Crystal & Symmetry & System & Functional & Remark & Result & lab value \\
\hline
VPtTe4 & P2/m & at 6 GPa & GGA-PBEsol & - & density of states within about 0.2 eV of the Fermi level 0.559 states/eV per atom; spin polarisation near the Fermi level 40.13 %; largest spin moment on one atom 1.496 μB & - \\
B2 CoAl & Pm$\bar{3}$m, no. 221 & on the lattice of CoFe & r²SCAN & - & density of states within about 0.2 eV of the Fermi level 0.403 states/eV per atom; mean Fermi velocity 3.430 10⁵ m/s; spin polarisation near the Fermi level 60.13 %; largest spin moment on one atom 0.166 μB & - \\
Ni$_2$AgCuIn$_2$ & Amm2, no. 38 & - & LDA & - & density of states within about 0.2 eV of the Fermi level 0.464 states/eV per atom & - \\
Hf2Ti3N5 & Immm & -0.8% biaxial strain in the (001) plane & GGA-PBEsol & - & density of states within about 0.2 eV of the Fermi level 0.357 states/eV per atom; energy relative to the unstrained cell 2.344 meV/atom; mean in-plane stress, positive in tension -4.747 GPa & - \\
TiMoSe3Te & P3m1 & - & r²SCAN+rVV10 & - & density of states within about 0.2 eV of the Fermi level 0.277 states/eV per atom & - \\
GaAlNP & Pmm2 & +0.5% biaxial strain in the (010) plane & LDA & doubtful & density of states within about 0.2 eV of the Fermi level 0.038 states/eV per atom & - \\
Ti$_5$NiSnGe & Amm2, no. 38 & - & GGA-PBEsol & - & density of states within about 0.2 eV of the Fermi level 1.061 states/eV per atom & - \\
TiTaIr$_4$ & F$\bar{4}$3m, no. 216 & - & GGA-PBE & - & density of states within about 0.2 eV of the Fermi level 1.326 states/eV per atom & - \\
In3CuSn2 & Immm & on the lattice of Ag3CuSn2 & GGA-PBE & - & density of states within about 0.2 eV of the Fermi level 0.409 states/eV per atom & - \\
TiTaRu2 & P4/mmm & - & AM05 & - & density of states within about 0.2 eV of the Fermi level 0.771 states/eV per atom; mean Fermi velocity 3.451 10⁵ m/s & - \\
HfTiTe4 & P-4m2 & - & r²SCAN+SOC & doubtful & density of states within about 0.2 eV of the Fermi level 0.251 states/eV per atom & - \\
Sn$_2$S$_2$SeTe & P3m1, no. 156 & -1% biaxial strain in the (0001) plane & r²SCAN+rVV10 & - & density of states within about 0.2 eV of the Fermi level 0.216 states/eV per atom & - \\
NbCu & R$\bar{3}$m, no. 166 & - & GGA-PBE & - & density of states within about 0.2 eV of the Fermi level 0.888 states/eV per atom; mean Fermi velocity 5.255 10⁵ m/s & - \\
Sr2NbTiO6 & P4/mmm & - & rev-vdW-DF2 & - & density of states within about 0.2 eV of the Fermi level 0.192 states/eV per atom & - \\
Fe$_5$Co$_2$Pd$_2$Ni & Amm2, no. 38 & - & GGA-PBEsol & - & density of states within about 0.2 eV of the Fermi level 0.844 states/eV per atom; spin polarisation near the Fermi level -63.30 %; largest spin moment on one atom 2.781 μB & - \\
fcc Co & - & - & PW91 & - & density of states within about 0.2 eV of the Fermi level 1.126 states/eV per atom; mean Fermi velocity 3.832 10⁵ m/s; spin polarisation near the Fermi level -73.75 %; largest spin moment on one atom 1.693 μB & Co (cubic close-packed (fcc), nanocrystalline, Fm-3m): ordered moment 1.8 μB (film, 21.6 nm, for Co, 300 K, SQUID magnetometry) \\
CoNiSi$_2$ & Pmm2, no. 25 & +1.5% shear strain between [001] and [010] & GGA-PBEsol & - & density of states within about 0.2 eV of the Fermi level 0.410 states/eV per atom; mean Fermi velocity 3.635 10⁵ m/s; spin polarisation near the Fermi level -24.42 %; largest spin moment on one atom 0.283 μB & - \\
osbornite (TiN) & - & +1.5% uniaxial strain along [110] & WC & - & density of states within about 0.2 eV of the Fermi level 0.409 states/eV per atom; mean Fermi velocity 7.196 10⁵ m/s & - \\
Hf$_3$ZrC$_3$As & Pmmm, no. 47 & - & revPBE & - & density of states within about 0.2 eV of the Fermi level 0.229 states/eV per atom & - \\
Ta2NbC3 & P-6m2 & on the lattice of Ta2NbN3 & GGA-PBE & - & density of states within about 0.2 eV of the Fermi level 0.746 states/eV per atom & - \\
ZrW$_2$N$_3$ & I4/mmm, no. 139 & on the lattice of ZrV2N3 & r²SCAN & - & density of states within about 0.2 eV of the Fermi level 0.436 states/eV per atom & - \\
TiMoS$_3$Se & P3m1, no. 156 & on the lattice of WMoS3Se & PBE+D3(BJ) & - & density of states within about 0.2 eV of the Fermi level 0.248 states/eV per atom & - \\
Be$_5$Pd & F$\bar{4}$3m, no. 216 & +1% biaxial strain in the (110) plane & LDA & - & density of states within about 0.2 eV of the Fermi level 0.150 states/eV per atom & - \\
ordered ZrGa$_{1.5}$Al$_{1.5}$ & I$\bar{4}$m2, no. 119 & -1.6% biaxial strain in the (001) plane & GGA-PBEsol & - & density of states within about 0.2 eV of the Fermi level 0.233 states/eV per atom; energy relative to the unstrained cell 7.308 meV/atom; mean in-plane stress, positive in tension -4.413 GPa & - \\
1T-PdTe$_2$ & - & - & rev-vdW-DF2 & - & density of states within about 0.2 eV of the Fermi level 0.479 states/eV per atom & - \\
BaGe & Cmcm, no. 63 & - & PBE+SOC & - & density of states within about 0.2 eV of the Fermi level 0.287 states/eV per atom & - \\
fluorite-type CoSi2 & Fm-3m & - & GGA-PBE & - & density of states within about 0.2 eV of the Fermi level 0.353 states/eV per atom; mean Fermi velocity 7.349 10⁵ m/s & - \\
Zr$_2$TiPtSi$_4$ & Pm, no. 6 & +2% biaxial strain in the (001) plane, other dimensions held & r²SCAN & - & density of states within about 0.2 eV of the Fermi level 0.480 states/eV per atom; energy relative to the unstrained cell 12.50 meV/atom; mean in-plane stress, positive in tension 5.694 GPa & - \\
PdSnSb2 & R3m & on the lattice of NiSnSb2 & LDA & - & density of states within about 0.2 eV of the Fermi level 0.470 states/eV per atom; mean Fermi velocity 7.211 10⁵ m/s & - \\
WMoN2 & P63/mmc & - & r²SCAN & - & density of states within about 0.2 eV of the Fermi level 0.334 states/eV per atom & - \\
MoSb$_2$ & Pnnm, no. 58 & -1.6% biaxial strain in the (001) plane & GGA-PBE & - & density of states within about 0.2 eV of the Fermi level 0.717 states/eV per atom & - \\
AgS & C2/c & -2.4% biaxial strain in the (001) plane, other dimensions held & GGA-PBEsol & - & density of states within about 0.2 eV of the Fermi level 0.368 states/eV per atom; mean Fermi velocity 5.859 10⁵ m/s; energy relative to the unstrained cell 10.48 meV/atom; mean in-plane stress, positive in tension -3.799 GPa & - \\